## Tb3InC (Pm-3m)
r2SCAN meta-GGA results
volume: 24.1 Å³/atom

## BaNb2O6Sr (Fm-3m, No. 225)
r2SCAN meta-GGA results
shear modulus: 96 GPa
Young's modulus: 246 GPa

## Cr6Ge6Sc (Amm2, No. 38)
r2SCAN meta-GGA results
volume: 15.2 Å³/atom

## Ba2Ni (C2/m, No. 12)
r2SCAN meta-GGA results
mean energy of a set of vacancies: 1.07 eV

## GeHfTe4 (Cmc21, No. 36)
rev-vdW-DF2 results
volume: 29.4 Å³/atom
experiment: volume = 29.03 Å³/atom (290 K, diffraction)

## Co2O(PO4) (I41/amd)
r2SCAN meta-GGA results
density: 4.43 g/cm³
energy above competing phases: 27 meV/atom
cohesive energy: 5.13 eV/atom
states at Fermi level: 0.15 per eV per atom

## GaIrNb6(312) surface (Pm-3, No. 200)
r2SCAN meta-GGA results
surface energy: 2.55 J/m2

## CaZrN2 (R-3m)
HSE06 hybrid DFT results
scattering efficiency of the strongest Raman line above 50 cm⁻¹ in HSE06: 501.9 10⁻⁹ per cm and steradian
scattering efficiency of all the Raman lines above 50 cm⁻¹, longitudinal ones aside, in HSE06: 844.8 10⁻⁹ per cm and steradian
share of the strongest Raman line in the spectrum's area, in HSE06: 59 %
highest vibration at Γ, without the longitudinal shift, in HSE06: 625 cm⁻¹

## Sc3SnC (Pm-3m), (310) surface
r²SCAN+rVV10 results
surface energy: 1.88 J/m2

## C2TeTm2 (C2/c, No. 15)
HISS results
remark: 4f levels left out
computed band gap by HISS: 0.00 eV

## V2O5 (Pnma)
G0W0@r²SCAN results
computed least direct gap by G0W0 with spin-orbit coupling: 3.85 eV
computed excess of the least direct gap over the band gap by G0W0 with spin-orbit coupling: 0.15 eV

## O12Ti3W2 (Pbcn, No. 60), Ni_i
r²SCAN, against HSE06's band edges results
defect's donor level, below the conduction-band bottom: 0.19 eV
defect's deepest level, from the nearer band edge: 1.30 eV

## C3Hf3NSc (I4mm, No. 107)
r2SCAN meta-GGA results
density: 10.68 g/cm³
cohesive energy: 7.62 eV/atom
states at Fermi level: 0.10 per eV per atom

## As24Ga31NbSb8 (R3m, No. 160)
r²SCAN+rVV10 results
largest atomic moment: 1.11 μB
magnetisation: 0.00 T
lead of parallel spins over the best other order: -2 meV per magnetic atom

## N3TaZr (Ibca, No. 73)
r2SCAN meta-GGA results
density: 8.48 g/cm³
energy above competing phases: -16 meV/atom
cohesive energy: 7.14 eV/atom

## AsCaFeO5 (P-1, No. 2)
r²SCAN+U results
shear modulus: 52 GPa
Young's modulus: 134 GPa

## GaSiTi (Cmcm, No. 63)
DFT-LDA results
shear modulus: 97 GPa
Young's modulus: 234 GPa

## Cl4CuLi(11-1) surface (P21/c, No. 14)
r²SCAN+rVV10 results
surface energy: 0.27 J/m2

## D03 Fe3Co (Fm-3m), interstitial Si
r2SCAN meta-GGA results
remark: sensitive to the k-mesh, with the framework broken
binding energy of one added Si atom: -3.89 eV

## η2-CuAl (C2/m), (40-1) surface
r2SCAN meta-GGA results
surface energy: 1.48 J/m2

## Fe11Ti5O24 (P1)
HSE06 hybrid DFT results
energy of formation: -2.25 eV/atom

## C54 Si2Ti
r2SCAN meta-GGA results
energy of formation: -0.52 eV/atom
experiment: formation enthalpy = -42.9 kcal/mol (orthorhombic)

## CsGaS3 (P21/c, No. 14)
r2SCAN meta-GGA results
energy of formation: -1.00 eV/atom

## Pb2Se5 (P1)
HSE06 with spin-orbit coupling where it matters, averaged at 300 K, over all directions results
mean hole mass in HSE06: 0.47 mₑ

## Nb3S5(10-1) surface (P1, No. 1)
r2SCAN meta-GGA results
adsorption energy of H by r2SCAN: -0.70 eV

## L10 PdZn (P4/mmm, No. 123)
r2SCAN meta-GGA results
shear modulus: 61 GPa
Young's modulus: 162 GPa

## AgAsCu2S4 (I-42m, No. 121)
HSE06 hybrid DFT results
computed least direct gap: 1.20 eV
computed band gap with spin-orbit coupling: 1.20 eV

## Mn2O16Ta4Zn3(110) surface (P1, No. 1)
r2SCAN meta-GGA results
surface energy: 1.04 J/m2

## Sc2SiTe (R-3m, No. 166)
r2SCAN meta-GGA results
shear modulus: 44 GPa
Young's modulus: 110 GPa

## Cu3VO4 (I-42m)
r²SCAN+rVV10 results
volume: 11.3 Å³/atom

## Ba2O7V2 (P-1, No. 2), Ti_V
the study of a defect (r²SCAN, against HSE06's band edges) results
defect's formation energy in mid-gap, under the growth that favours it: 1.33 eV

## AsCuIn2S2 (I-4m2, No. 119), Mg_i
a hydrogen-like model (on r²SCAN's band mass) results
remark: a hydrogen-like estimate
defect's donor level, below the conduction-band bottom: 0.01 eV
defect's deepest level, from the nearer band edge: 0.03 eV